We ran RPBE on the (100) surface plane of BN3Zr4 [Pm-3m] and found that its Ead of H using RPBE is -0.266 eV.
We ran r2SCAN meta-GGA on Cu18MnP18Sr17 [P3m1] (remark: the magnetic order is undecided) and found that its maximum atomic magnetic moment μ_max is 4.25 Bohr magnetons, its magnetic polarization J is 0.00 T, its abs((N_↑ − N_↓)/(N_↑ + N_↓)) at EF is 0.00 % and its energy of the lowest non-ferromagnetic order relative to the ferromagnetic state is -3 meV per magnetic atom.
Experiment gives GaN (P63mc) a formation enthalpy of -37.7 kcal/mol (N2 equilibrium pressure). We ran r2SCAN+rVV10 on rock salt GaN [Fm-3m] and found that its heat of formation is -0.25 eV per atom.
In the lab, CaO3Pt (Cmcm) shows a volume of 11.40 Å³/atom (diffraction). When post-perovskite CaO3Pt is calculated with HSE06 hybrid DFT, the volume per atom is 11.3 Å3/atom.
We ran r2SCAN meta-GGA on CrB-type SiZr and found that its mean formation energy of a set of vacancies is 2.39 eV.
We ran RPBE on the (01-12) surface plane of AuPd [R-3m] and found that its Ead of H using RPBE is -0.29 eV, its Ead of O using RPBE is 2.02 eV and its DFT-RPBE ΔΔE_ads(H − O) is -2.31 eV.
We ran r2SCAN+rVV10 on the (110) surface plane of Na3O12Os4 [Im-3] and found that its surface energy γ is 1.48 J/m².
We ran HSE06 with spin-orbit coupling on Al24In7P32Sc [P-43m] and found that its Eg (HSE06+SOC) is 2.31 eV, its spin-orbit split-off energy ΔSO (HSE06) is 0.098 eV, its VBM spin splitting (HSE06) is 0.000 meV, its energy of the split-off conduction band above the conduction band edge with the HSE06 hybrid functional is 0.014 eV, its CBM spin splitting (HSE06) is 0.000 meV and its linear spin-splitting coefficient at the conduction band minimum (HSE06) is 0.00 eV Å.
When HgCd4S5 [R3m] is calculated with the study of doping limits (r2SCAN+rVV10, against HSE06's band edges), the n-type doping limit (E_CBM − EF) is -0.40 eV, the p-type doping limit above the VBM is 0.14 eV and the min(n-type doping limit below CBM, p-type doping limit above VBM) is -0.40 eV.
We ran r2SCAN meta-GGA on GaIr3La6 [Amm2] and found that its net spin moment is 0.00 μ_B/atom.
When La5PSe4 [I4/mmm] is calculated with r2SCAN+rVV10, the heat of formation is -2.21 eV per atom.
When Mg2AsN3 [Cmc21] (start: r²SCAN) is calculated with G0W0 from r2SCAN, the smallest direct quasiparticle gap from G0W0 on top of r2SCAN is 4.80 eV and the r2SCAN-based G0W0 direct–fundamental gap difference is 0.09 eV.